First-principles data

[r2SCAN+D4] SiPNH6 (P-1, triclinic): average volume per atom = 12 Å3/atom
[r2SCAN+rVV10] SrAl2Se4 (I-4, tetragonal): average volume per atom = 27 Å3/atom
[r2SCAN+rVV10] CuSb2Xe4F20 (I-4, tetragonal): average volume per atom = 18 Å3/atom
[r2SCAN] greigite (Fe3S4): average volume per atom = 17 Å3/atom [experiment: volume = 17.20 Å³/atom (diffraction)]